Simulation summary

GGA-PBEsol gives Sr3ZrTi2O9 (space group P-3m1) (+1.5% biaxial strain in the (11-20) plane) a strain along the (11-20) plane normal of -1.029 %.
r²SCAN gives cubic SrTl (space group #221) (remark: doubtful) a mass per unit volume of 7.198 g cm⁻³, a mean distance to the closest neighbouring atom of 3.524 Å and a mean Tl-site bond distance (CN = 8) of 3.524 Å.
WC predicts that GaN (space group P-6m2) (remark: doubtful: it includes the strain energy of another functional's geometry) has a ΔEf of 0.35 eV atom⁻¹. As measured, GaN (P63mc) has a formation enthalpy of -130 kJ/mol (a quantity whose measured values have been debated).
WC predicts that rhombohedral CuNaNb2O6 (space group #146) has a ΔEf of -2.28 eV atom⁻¹.